With hybrid DFT (HSE06), we obtain for Zn_Ni (next to 4 Al and 8 Ni) in Ni5Al3 (space group Cmmm, orthorhombic) (1 in 20) an energy of substitution of 0.3 eV. In the lab, Ag (phase not stated) shows a work function of 4.64 eV (one particular crystal face). Calculations on the (11-20) surface of 4H-Ag (space group P63/mmc) (5.7 Å film) with DFT-PBEsol yield a workfunction of 4.3 eV. Calculations on Sr2MgZn (space group P4/mmm, tetragonal) with hybrid DFT (HSE06) yield a formation enthalpy of -0.1 eV atom⁻¹. Calculations on neutral Mn_W in WMnFeAl (space group F-43m, cubic) (32-atom cell) with PBEsol+DMFT yield a largest paramagnetic-state d-shell local moment at long times of 2.726 Bohr magnetons and a largest instantaneous d-shell moment m_inst of 3.097 Bohr magnetons. Calculations on neutral Al_Y in YInAlN3 (space group P21, monoclinic) (36-atom cell) with DSH yield a calculated widest band gap in the vicinity of the Fermi level of 3.353 eV and a calculated HOMO-LUMO gap of 3.353 eV. Calculations on an alpha-vanadium pentoxide(100) slab (space group Pmmn, orthorhombic) (8.8 Å film) with DFT (LDA) yield an ionization energy of 7.4 eV. With DFT (r2SCAN), we obtain for a RhPt4Al5(101) slab (space group P4/m, tetragonal) (8.5 Å film) a workfunction of 4.5 eV. Calculations on an ultrathin sheet of Sb2SSeI2 (space group Pm, monoclinic) (2 layers) with PBEsol+D3(BJ) (remark: doubtful) yield an EA of 4.6 eV. With DFT-PBEsol, we obtain for InGa2B2P5 (space group R3m, rhombohedral) a formation enthalpy of -0.1 eV atom⁻¹. Calculations on Sb_Se (site 6 of 6) in TiMo2Se6 (space group P3m1, trigonal) (1 in 24) with GFN1-xTB (tight binding) (remark: doubtful: it relaxed to a cell whose proportions differ from the given one's by over 8%) yield an electronic density of states near the Fermi level (within about 0.4 eV) of 0.610 states/eV per atom. Calculations on a neutral B interstitial in CaPd2P2 (space group P2/m) (30-atom cell) with DFT-PBEsol yield an electronic density of states near the Fermi level (within about 0.4 eV) of 0.335 states/eV per atom. Calculations on CdHg2Zn2S5 (space group R3m) with Stillinger-Weber (force field) yield a lowest Γ-point phonon frequency excluding acoustic modes (imaginary reported as negative) of 38.78 cm⁻¹. With TM, we obtain for Hf3Se4Te2 (space group C2/m, monoclinic) an electronic density of states near the Fermi level (within about 0.2 eV) of 0.081 states/eV per atom. Calculations on a Mg6SSe5(010) slab (space group C2/m, monoclinic) (17.2 Å film) with HSEsol yield a calculated E_g^dir of 1.992 eV. With hybrid DFT (HSE06), we obtain for an Al4PAsSb2(010) slab (space group Cm, monoclinic) (4.1 Å film) a surface energy of 0.6 J/m². Calculations on the (11-20) surface of Mo2Ru4CuAl (space group R-3m) (6.4 Å film) with hybrid DFT (HSE06) yield a workfunction of 4.8 eV. With DFT (r2SCAN), we obtain for Rb3RhClF5 (space group Cm) a mean atomic volume of 24 Å^3/atom. Calculations on Cd substituting for In (site 1 of 3) in In3Ga3P2Sb4 (space group Cm) (1 in 9) with DFT-PBEsol yield an electronic density of states near the Fermi level (within about 0.4 eV) of 0.157 states/eV per atom. When InGa3N4 (alloy, P63mc) is measured, the band gap is 2.55 eV (film, 105 nm, 295 K, optical transmission). With HSE12s, we obtain for famatinite-type InGa3N4 a calculated widest band gap in the vicinity of the Fermi level of 2.345 eV and a calculated HOMO-LUMO gap of 2.345 eV. With PBEsol+DMFT, we obtain for the (110) surface of Zr3Pd2In (space group P4/mmm) (4.4 Å film) a largest paramagnetic-state d-shell local moment at long times of 0.013 Bohr magnetons, a largest instantaneous d-shell moment m_inst of 0.818 Bohr magnetons and an effective mass enhancement of 1.004. With DFT-PBEsol, we obtain for neutral H_i in gallium antimonide (32-atom cell) (remark: doubtful) a net spin magnetisation per cell of 0.168 Bohr magnetons and a maximum local spin moment of 0.020 Bohr magnetons. With DFT-PBEsol, we obtain for Zr_Cu in orthorhombic SrCuO2 (1 in 8) an energy of substitution of -4.7 eV. With hybrid DFT (HSE06), we obtain for a ThAsS(100) slab (space group P4/nmm, tetragonal) (6.0 Å film) a workfunction of 3.4 eV. Calculations on a Mg2GeSiN4(010) slab (space group Pmn21, orthorhombic) (11.4 Å film) with hybrid DFT (HSE06) yield an EA of 1.9 eV.